V3ZrC4 (Pm-3m, No. 221)
functional: DFT-LDA
formation energy: -0.45 eV per atom

Ca2SrNAs (P4/mmm, No. 123)
functional: r²SCAN
hole mass (harmonic mean over directions): 0.237 m_e

Mg4PbSe5 (Imm2, No. 44)
functional: HSE
calculated band gap: 2.19 eV

WO3 (tungstic oxide) (Pbcm, No. 57)
functional: HSE12
calculated band gap: 3.11 eV
measured: WO3 (P21/c): band gap 2.6 eV (bulk)

CdZnSSe (P3m1)
functional: HSE
calculated smallest direct gap: 2.187 eV
measured: Cd0.5Zn0.5S0.5Se0.5 (wurtzite, P63mc): band gap 2.45 eV (film, 300 K, optical transmission)

Pt2Si (diplatinum silicide) (P-62m, No. 189)
functional: HSE
density of states within about 0.2 eV of the Fermi level: 0.148 states/eV per atom

GaNb (Cmcm, No. 63), -1.5% biaxial strain in the (010) plane
functional: HSEsol
mean Fermi velocity: 5.072 10⁵ m/s
energy relative to the unstrained cell: 8.219 meV/atom
mean in-plane stress, positive in tension: -5.546 GPa

InHgTlCl6 (P312, No. 149)
functional: PET-MAD-S 1.6 (machine-learned potential)
shear modulus (Hill average): 4.55 GPa
Young's modulus (Hill average): 12.54 GPa
elastic constant C11: 33.76 GPa
elastic constant C12: 22.26 GPa
elastic constant C13: 12.95 GPa
elastic constant C33: 14.67 GPa

Ga2CuPd2Y (P-3m1, No. 164)
functional: PET-OMat-S (machine-learned potential)
lowest optical phonon at the zone centre (negative if imaginary): 41.91 cm⁻¹

Mg2MnHf3Ir6 (Immm)
functional: r2SCAN+rVV10
volume: 15.8 Å³ per atom

AlRu2Sc2 (Immm, No. 71), +0.8% biaxial strain in the (001) plane
functional: PET-OMat-S (machine-learned potential)
volume: 18.0 Å³ per atom

Au2Ta (I4/mmm, No. 139)
functional: r²SCAN
formation energy: 0.04 eV per atom

In2SeBr4 (I4/mmm)
functional: B1WC
volume: 32.9 Å³ per atom

Zn3CdTe3Se (Pmm2, No. 25)
functional: Stillinger-Weber (force field)
transverse speed of sound in a polycrystal: 2.074 km/s
elastic Debye temperature: 227.2 K

LaSF (lanthanum fluoride sulfide) (P63/mmc, No. 194)
functional: GGA-PBEsol
remark: without LO-TO splitting
highest zone-center phonon: 332 cm⁻¹

Ag3Ni (Pm-3m, No. 221)
functional: HSE12s
lowest optical phonon at the zone centre (negative if imaginary): 109.3 cm⁻¹

PdIrSi2 (Pmn21, No. 31)
functional: HSE
remark: doubtful: it includes the strain energy of another functional's geometry
formation energy: -0.79 eV per atom

InNaRb2I2Cl2 (P2/m, No. 10)
functional: HSEsol
remark: doubtful: the cell and its end members may not have kept one structure
energy of mixing from Rb2NaInI4 and Rb2NaInCl4 in the P2/m structure: 40.27 meV/atom

Ag2SrBaS2Se (Cm, No. 8)
functional: PET-OMat-S (machine-learned potential)
transverse speed of sound in a polycrystal: 1.980 km/s
elastic Debye temperature: 217.6 K

PbCdPAs (I212121, No. 24)
functional: SCAN+rVV10
volume: 27.9 Å³ per atom

Zn2GeSiSb4 (I-42m)
functional: r²SCAN
density: 5.335 g/cm³
mean distance to the nearest neighbour: 2.616 Å
lattice constant a: 6.065 Å
lattice constant c: 12.16 Å
mean distance from the Sb site to its 4 nearest neighbours: 2.629 Å

Ga2AsSb (P3m1), +2.4% uniaxial strain along [11-20]
functional: r2SCAN+D3(BJ)
energy relative to the unstrained cell: 4.063 meV/atom
uniaxial stress, positive in tension: 2.194 GPa

NaLiH4O2BrI (Pm), at 2 GPa
functional: r2SCAN+D3(BJ)
volume: 14.2 Å³ per atom

NbLaCa2O6 (I4/m, No. 87)
functional: HSE
volume: 14.4 Å³ per atom

SrBa3N4I2 (P1, No. 1)
functional: rev-vdW-DF2
calculated band gap: 0.00 eV

ordered Hf0.5Zr0.5O2 (C2/m, No. 12)
functional: rev-vdW-DF2
calculated band gap: 4.06 eV

In3Al2AsSb4 (R3m), at 4.5 GPa
functional: r²SCAN
remark: without LO-TO splitting
highest zone-center phonon: 379 cm⁻¹

Ni5Cr (P-62m, No. 189)
functional: GGA-PBEsol
formation energy: 0.00 eV per atom

Cu4AgTa (F-43m, No. 216)
functional: GGA-PBEsol
Poisson's ratio (Hill average): 0.296
longitudinal speed of sound in a polycrystal: 5.115 km/s
transverse speed of sound in a polycrystal: 2.751 km/s
elastic Debye temperature: 389.0 K

low quartz (silicon dioxide), +1% uniaxial strain along [0001]
functional: SOGGA11-X
calculated band gap: 9.60 eV
measured: unstrained SiO2 (quartz, P3121): band gap 9.0 eV (approximate)

Bi2In2Se5 (P-3m1, No. 164), -4.5% biaxial strain in the (0001) plane, other dimensions held
functional: DFT-LDA
energy relative to the unstrained cell: 48.66 meV/atom
mean in-plane stress, positive in tension: -7.185 GPa

ZnSc2GeO6 (R-3, No. 148)
functional: r²SCAN
lowest optical phonon at the zone centre (negative if imaginary): 130.4 cm⁻¹
mean lattice thermal conductivity at 300 K: 6.961 W/(m K)
lattice thermal conductivity across the c axis at 300 K: 6.988 W/(m K)
lattice thermal conductivity along the c axis at 300 K: 6.908 W/(m K)
mean lattice thermal conductivity at 300 K with a single isotope of each element: 7.017 W/(m K)